Calculated properties

compound, symmetry, case, measured, functional, remark, result
FeCa2P2O8, C2/m, -, -, r2SCAN meta-GGA, -, largest atomic spin magnetic moment 3.670 Bohr magnetons
Co5MgF12, Cmmm, -, -, r2SCAN meta-GGA, -, largest atomic spin magnetic moment 2.770 Bohr magnetons
Fe2BiScO6, R3, spins alternating (0001) planes, -, DFT (PBEsol), -, largest atomic spin magnetic moment 3.635 Bohr magnetons
VLiF3, R-3, -3% biaxial strain in the (0001) plane, -, WC, -, largest atomic spin magnetic moment 2.077 Bohr magnetons
MoTiHfS6, -, isolated sheet, -, HSE06 hybrid DFT, -, largest atomic spin magnetic moment 1.802 Bohr magnetons
GaFe3O6, R3, -0.5% biaxial strain in the (0001) plane, -, DFT (PBE), -, largest atomic spin magnetic moment 3.769 Bohr magnetons; total energy per atom referenced to zero strain 0.665 meV/atom; mean in-plane stress σ_∥ (positive = tensile) -1.813 GPa
Cu2SiO4, I-42m, -, -, HSE06 hybrid DFT, not the ground state, largest atomic spin magnetic moment 0.769 Bohr magnetons
orthorhombic lanthanum chromite, -, spins alternating (010) planes, "LaCrO3 (Pnma): ordered moment = 2.8 μB (for Cr, give or take 0.2)", PBEsol+U, -, largest atomic spin magnetic moment 2.930 Bohr magnetons
MnMgOS, Cm, +1.2% uniaxial strain along [100], -, DFT (PBE), -, largest atomic spin magnetic moment 4.125 Bohr magnetons; total energy per atom referenced to zero strain 0.506 meV/atom; axial stress under uniaxial loading (tensile positive) 1.126 GPa
layered MnLi2O3, C2/m, -, "ordered moment = 2.345 μB (for Mn, 6 K, neutron powder diffraction)", DFT (PBEsol), not the ground state, largest atomic spin magnetic moment 2.412 Bohr magnetons
GaRu2Gd2, Cmce, -, -, PBE+U, -, largest atomic spin magnetic moment 6.940 Bohr magnetons
CoMo3BC2, Cmcm, -, -, DFT (PBE), -, largest atomic spin magnetic moment 0.000 Bohr magnetons
Co2Ag2TeO6, C2/m, -, -, PBE+U, -, largest atomic spin magnetic moment 2.710 Bohr magnetons
ZnCo4Fe2Si, R-3m, -, -, DFT (PBE), -, largest atomic spin magnetic moment 2.865 Bohr magnetons
VPb2O4, P4_2/mbc, -, -, PBE+U, -, largest atomic spin magnetic moment 1.050 Bohr magnetons
BiRuSr2O6, Fm-3m, -, -, DFT (PBEsol), not the ground state, largest atomic spin magnetic moment 1.984 Bohr magnetons
SnEuGe2P3, Pmc2_1, -, -, PBE+U, -, largest atomic spin magnetic moment 6.740 Bohr magnetons
GaInNi2O5, P6_3/mmc, -, -, PBE+U, -, largest atomic spin magnetic moment 1.690 Bohr magnetons
Mn2CrCu6F18, P-3m1, -, -, PBE+U, -, largest atomic spin magnetic moment 4.570 Bohr magnetons
Ta2FeMnO8, Cm, -, -, r2SCAN meta-GGA, -, largest atomic spin magnetic moment 4.120 Bohr magnetons
Ba2MnO3F, P4/nmm, -, -, r2SCAN meta-GGA, -, largest atomic spin magnetic moment 3.730 Bohr magnetons
beta-MnO2, P42/mnm, -, ordered moment = 2.34 μB (for Mn), DFT (PBE), not the ground state, largest atomic spin magnetic moment 2.423 Bohr magnetons; ΔE (vs. Fd-3m phase) -18.65 meV/atom
cesium manganese chloride, R-3m, -, -, DFT (PBE), not the ground state, largest atomic spin magnetic moment 4.446 Bohr magnetons
sodium ferrite, C2/m, +1% uniaxial strain along [001], "unstrained NaFeO2 (β, Pna21): ordered moment = 4.2 μB (for Fe, 290 K)", DFT (PBEsol), -, largest atomic spin magnetic moment 3.644 Bohr magnetons; total energy per atom referenced to zero strain 0.413 meV/atom; axial stress under uniaxial loading (tensile positive) 1.536 GPa